Task: estimate the DFT-r2SCAN result for Li4CuAt5 (R3m).
Answer: r2SCAN band gap without spin-orbit coupling 1.54 eV

Q: What does DFT-r2SCAN give for monoclinic Mg₂HfO₄ (C2/m)?
A: The r2SCAN band gap without spin-orbit coupling is 4.42 eV.

Q: What does DFT-r2SCAN give for trigonal HgCdZnF₆ (P3̄1c)?
A: The r2SCAN band gap without spin-orbit coupling is 2.60 eV.

Task: estimate the DFT-r2SCAN result for junitoite (CaZn₂Si₂O₇·H₂O).
Answer: r2SCAN band gap without spin-orbit coupling 4.28 eV

Task: estimate the DFT-r2SCAN result for trigonal Li₂CeAs₂ (P3̄m1).
Answer: r2SCAN band gap without spin-orbit coupling 0.77 eV

Q: What does DFT-r2SCAN give for monoclinic AgRh(SO₄)₂ (C2/m)?
A: The r2SCAN band gap without spin-orbit coupling is 1.60 eV.

Task: estimate the DFT-r2SCAN result for RbYS4 (P4/nbm).
Answer: r2SCAN band gap without spin-orbit coupling 1.39 eV

Q: What does DFT-r2SCAN give for triclinic C₇H₈BBrO₃ (P1̄)?
A: The r2SCAN band gap without spin-orbit coupling is 3.46 eV.

Q: What does DFT-r2SCAN give for trigonal potassium lanthanum hexacyanoferrate(II) (KLaFe(CN)₆) (P3̄1c)?
A: The r2SCAN band gap without spin-orbit coupling is 3.81 eV.

Q: What does DFT-r2SCAN give for orthorhombic BaLa₂MgO₅ (Immm)?
A: The r2SCAN band gap without spin-orbit coupling is 3.04 eV.

In experiments on K2Zn3S4 (P2/c), the band gap is 3.7 eV (powder, diffuse reflectance).
Task: estimate the DFT-r2SCAN result for orthorhombic K₂Zn₃S₄ (Ibam).
Answer: r2SCAN band gap without spin-orbit coupling 3.24 eV

Task: estimate the DFT-r2SCAN result for Ag4Cl3F (Pmmn).
Answer: r2SCAN band gap without spin-orbit coupling 1.26 eV